With DFT-HSE06, we obtain for tetragonal ordered CaTe0.5Se0.5 (P4/mmm) a calculated band gap of 2.37 eV.

With DFT-PBEsol, we obtain for tetragonal ordered PbZr0.5Ti0.5O3 (P4/mmm) (remark: doubtful) a mean electron effective mass of 0.75 electron masses.

With DFT-PBE, we obtain for cubic CuAlCr4S8 (F-43m) (ε_[111] = +1%, uniaxial) a largest spin moment on one atom of 2.906 μB, an energy relative to the unstrained cell of 0.622 meV/atom and a uniaxial stress, positive in tension of 1.232 GPa. When unstrained CuAlCr4S8 (F-43m) is measured, the ordered moment is 2.2 μB (for Cr, 2 K, powder neutron diffraction).

With DFT-PBE, we obtain for trigonal LaScO3 (P3m1) (remark: without LO-TO splitting) a highest zone-center phonon frequency of 566 cm⁻¹.